DFT results

Q: What does r²SCAN give for V2RuPt [Cmmm, #65]?
A: The ΔEf is -0.5 eV atom⁻¹.

Task: estimate the r²SCAN result for Na3PtO4 [P2/c, #13].
Answer: average volume per atom 12 Å³/atom

Q: What does HSE give for chalcopyrite zinc silicon arsenide (wavelength: 445)?
A: The refractive index n at 445 nm from the HSE06 band structure is 4.18 and the HSE06 birefringence at 445 nm is 0.103.

Q: What does r²SCAN give for KSbO3-type Bi3Ru3O11?
A: The average volume per atom is 12 Å³/atom.
When it is measured, the volume is 11.84 Å³/atom (diffraction).

Task: estimate the r²SCAN result for Ca2Fe7O11 [C2/m, #12].
Answer: K0 179 GPa

Q: What does r²SCAN give for Sr3FeO6 [P2_1/c, #14]?
A: The average volume per atom is 14 Å³/atom.

Task: estimate the r²SCAN result for SrRh4Si3 [P4/mmm, #123].
Answer: ΔEf -0.9 eV atom⁻¹

Q: What does r2SCAN, harmonic give for orthorhombic calcium titanate?
A: The frequency of the lowest-lying optic mode at the Brillouin-zone centre (r²SCAN, imaginary taken as negative) is -33 cm-1, the highest optical phonon frequency at the Gamma point calculated with r2SCAN without LO/TO splitting is 813 cm-1, the softest cell-doubling zone-boundary phonon in r2SCAN (imaginary frequencies given as negative) is 50 cm-1, the r2SCAN imaginary soft-mode frequency (most negative value, 0 if none) is -33 cm-1 and the highest frequency in the r²SCAN phonon dispersion is 813 cm-1.

Q: What does HSE give for BiScSe3 [P2_1/m, #11]?
A: The theoretical Eg is 1.5 eV.

Q: What does r²SCAN give for CuPS(100) surface [Pnma, #62]?
A: The specific surface energy is 0.5 J/m2.

Q: What does r2SCAN+rVV10 give for carbon (C) [Fd-3m, #227]?
A: The K0 is 454 GPa.
As measured, C (Fd-3m) has a bulk modulus of 443 GPa (diamond, polycrystal, CVD diamond).

Task: estimate the r²SCAN result for Y2Ir2Si [C2/c, #15].
Answer: K0 132 GPa